Simulation summary

crystal	symmetry	case	method	result	observed
Pt2In2Te5	C2/m	-	r²SCAN+rVV10	E_f -0.42 eV per atom	-
ScIn3S6	Pmm2	-	r²SCAN+rVV10	magnetic moment per atom 0.00 μB per atom	-
BaMnGe	P4/nmm	-	r2SCAN	calculated density 5.44 g/cc; energy relative to the most stable decomposition products -53 meV per atom; energy of cohesion 3.59 eV per atom; density of states at the Fermi level 0.10 per eV per atom	-
Ho2CrO2S4	P-1	-	r²SCAN+rVV10	calculated density 5.53 g/cc; energy relative to the most stable decomposition products 81 meV per atom	-
BiSc2AlTe5	P21/m	-	r²SCAN+rVV10	cell volume per atom 32.9 Å³/atom	-
SrCuGaP2	Imma	-	r2SCAN	theoretical VBM–CBM gap 0.23 eV	-
Co2InAlO6	C2/m	-	r²SCAN+U	cell volume per atom 10.4 Å³/atom	-
Ti3Ta4W3B8C4N2	P-6m2	(0001) surface	r2SCAN	E_surf 3.08 J/m2	-
Zn3In2N4	P63/mmc	-	r2SCAN	cell volume per atom 13.5 Å³/atom	-
MgScZrN3	P3m1	-	r2SCAN	shear modulus of elasticity 132 GPa; Young's modulus 322 GPa	-
SbF3	Ama2	-	diffusion Monte Carlo on cohesion (with LDA's fixed nodes)	DMC cohesive energy 3.74 eV per atom	cohesive energy = 352 kcal/mol (298 K)
CaMnO3	Cmcm	-	r2SCAN	E_f -2.58 eV per atom	CaMnO3 (Pnma): formation enthalpy = -1238 kJ/mol, or -2.566 eV/atom (powder)
Y2BiNiO6	P1	-	r²SCAN+U+rVV10	cell volume per atom 13.6 Å³/atom	-
ZrAu2AsP	Pm	-	r²SCAN+rVV10	E_f -0.57 eV per atom	-
TeO3	C2	(100) surface	r2SCAN	E_surf 0.43 J/m2	-
Sc3S4	C2/m	-	r2SCAN	cell volume per atom 20.6 Å³/atom	-